Computed values

rock-salt ZnO [Fm-3m], -1% uniaxial strain along [001] / LDA / volume: 9.3 Å³/atom; vs measured: unstrained ZnO (P63mc): volume = 11.80 Å³/atom (diffraction)